Simulation summary

When alpha-cristobalite-like CO2 [#92] is calculated with LDA, the orientationally averaged effective hole mass (harmonic average) is 1.402 m0.
We ran WC on SbO2 [#225] (remark: doubtful: it includes the strain energy of another functional's geometry) and found that its energy difference ΔE with respect to the C2/c phase is 358.9 meV/atom.
When Sn2GePb2 [#44] is calculated with PET-OMAD-S (machine-learned potential) (remark: without LO-TO splitting), the top zone-centre optical mode is 195 cm-1.
Experiment gives NiSi2 (Fm-3m) a volume of 13.17 Å³/atom (diffraction). When NiSi2 [#225] is calculated with TPSS, the volume per atom is 13.1 Å^3/atom.
When ReZrSi [#189] is calculated with GGA-PBEsol, the density of states within about 0.2 eV of the Fermi energy is 0.266 states/eV per atom.
We ran GGA-PBE on Al2FeLa3O9 [#123] and found that its net magnetization is 0.16 μB/atom.
When ordered Sc0.25In0.75N [#8] (biaxially strained by +2.4% in the (001) plane, cell otherwise fixed) is calculated with GGA-PBE (remark: doubtful), the orientationally averaged effective hole mass (harmonic average) is 0.325 m0.
We ran vdW-DF-C09 on SrAuAs [P63/mmc] (+3% biaxial strain in the (10-10) plane) and found that its frequency of the lowest Γ-point optical mode (negative values denote imaginary frequencies) is 45.04 cm-1.
We ran r²SCAN on NiAuAg6In4 [Cm] (-2% biaxial strain in the (010) plane) and found that its lattice parameter a is 9.977 Å, its unit-cell edge length b is 9.868 Å, its lattice parameter c is 5.021 Å, its theoretical density is 10.53 g/cm^3, its average nearest-neighbor distance ⟨dNN⟩ is 2.815 Å and its min. In–1NN distance is 2.751 Å.
We ran GGA-PBEsol on hexagonal LiO [#194] (+0.75% (0001) biaxial strain) and found that its out-of-plane strain ε⊥ for the (0001) orientation is -0.120 %.
When GeS2 (phase not stated) is measured, the formation enthalpy is -125.4 kJ/mol, or -0.4332 eV/atom (298 K). When GeS2 [#205] is calculated with r²SCAN (remark: doubtful: it includes the strain energy of another functional's geometry), the formation energy is 0.04 eV per atom.
We ran GGA-PBEsol on Al2CuPt [#164] and found that its theoretical density is 8.156 g/cm^3, its average nearest-neighbor distance ⟨dNN⟩ is 2.535 Å, its lattice parameter a is 3.799 Å, its lattice parameter c is 5.092 Å and its average Pt-site bond length (8 nearest neighbors) is 2.537 Å.
We ran GGA-PBE on ferroelectric orthorhombic ZrO2 (uniaxial strain ∥ [001]: +1.5%) and found that its E_strain is 2.462 meV/atom and its σ (uniaxial, tension positive) is 4.647 GPa.
Experiment gives Cu3Au (Pm-3m) a Debye temperature of 285 K (ordered L1_2, calorimetric). We ran PET-MAD-S 1.6 (machine-learned potential) on L12 Cu3Au and found that its longitudinal wave speed cL in a polycrystal is 4.005 km/s, its transverse wave speed cT in a polycrystalline solid is 1.998 km/s and its Debye temperature ΘD from the average sound velocity is 283.0 K.
When CdTe (F-43m) is measured, the bulk modulus is 42.1 GPa. When wurtzite CdTe is calculated with LDA, the bulk modulus is 47 GPa.
When ZnCs3Br5 [#140] (-1.5% (001) biaxial strain) is calculated with r²SCAN (remark: doubtful), the orientationally averaged effective hole mass (harmonic average) is 2.104 m0.
When rutile NbO2 is calculated with r²SCAN, the density of states within about 0.2 eV of the Fermi energy is 0.465 states/eV per atom.
We ran PET-OMat-S (machine-learned potential) on InCd3 [#221] (same cell size and shape as Ag3In) and found that its bulk modulus is 133 GPa.
We ran GGA-PBEsol on Ti2HgN2 [P4mm] (at 15 GPa) and found that its volume per atom is 14.1 Å^3/atom.
When ordered Mg0.5Zn0.5O [#31] is calculated with GGA-PBE, the theoretical density is 4.119 g/cm^3, the average nearest-neighbor distance ⟨dNN⟩ is 1.990 Å, the lattice parameter a is 3.301 Å, the unit-cell edge length b is 5.672 Å, the lattice parameter c is 5.241 Å and the average Mg-site bond length (4 nearest neighbors) is 1.990 Å.
We ran PBEsol+U on Ti2LaKO6 [#121] (uniaxial strain ∥ [001]: +2%) and found that its E_strain is 3.680 meV/atom and its σ (uniaxial, tension positive) is 4.830 GPa.
We ran GGA-PBE on AgCo3 [#47] (-3% (001) biaxial strain) and found that its net magnetization is 1.23 μB/atom.
When Y5Si3H [#193] is calculated with PET-MAD-S 1.6 (machine-learned potential), the volume per atom is 21.7 Å^3/atom.
As measured, unstrained HgSe (F-43m) has a volume of 28.07 Å³/atom (diffraction). When cinnabar-type HgSe (+1% (0001) biaxial strain) is calculated with PBE+D3(BJ), the volume per atom is 26.2 Å^3/atom.
We ran r²SCAN+rVV10 on Si7C6Ge [R3m] and found that its volume per atom is 12.0 Å^3/atom.
We ran BLYP on an ultrathin sheet of PtSnS4 (+3% uniaxial strain along the shortest lattice vector, other dimensions fixed) (remark: doubtful) and found that its orientationally averaged effective hole mass (harmonic average) is 1.313 m0.
We ran GGA-PBE on Ga4TeSe2S [Cm] and found that its orientationally averaged effective hole mass (harmonic average) is 0.346 m0.
We ran LDA on GeBi2S4 [#166] (same cell size and shape as GeBi2Se4) and found that its density of states within about 0.2 eV of the Fermi energy is 0.554 states/eV per atom.
When Hf5ZrN6 [P2/m] (+2% biaxial strain in the (001) plane, other dimensions held) is calculated with r²SCAN, the density of states within about 0.4 eV of the Fermi energy is 0.291 states/eV per atom, the E_strain is 17.65 meV/atom and the mean in-plane stress (negative in compression) is 12.00 GPa.
When TmFe12C6 [R-3m] is calculated with GGA-PBE, the lattice parameter a is 9.133 Å and the lattice parameter c is 7.414 Å.
When BiSbS3 [#160] is calculated with PET-OMat-S+D3(BJ) (machine-learned potential), the volume per atom is 24.7 Å^3/atom.
When Ni7Co2Fe2Cr [#115] is calculated with MEAM (force field) (remark: without LO-TO splitting), the top zone-centre optical mode is 299 cm-1.